| Formula | Symmetry | Method | Total magnetic moment per atom [Bohr magnetons per atom] | experiment |
|---|---|---|---|---|
| ScRh₆P₄ | P-6, #174 | DFT (r2SCAN) | 0.00 | - |
| Ag₂MgSiTe₄ | I-4, #82 | DFT (r2SCAN) | 0.00 | - |
| Fe3Ni2 | P4/mmm | r2SCAN+rVV10 | 1.94 | Fe0.6Ni0.4 (alloy, Fm-3m): saturation moment per atom 1.673 μB (5 K, SQUID magnetometry) |
| Sr₉Bi₃N₂ | P4/mmm, #123 | r2SCAN+rVV10 | 0.00 | - |
| A15 Mo₃Sn | - | DFT-PBEsol | 0.00 | - |
| FeSb₃O₇ | C222₁, #20 | DFT (r2SCAN) | 0.00 | - |
| NiAuSb₂ | P-3m1, #164 | DFT (r2SCAN) | 0.00 | - |
| Ag₂CrO₂ | P-3m1, #164 | r2SCAN+U | 0.57 | - |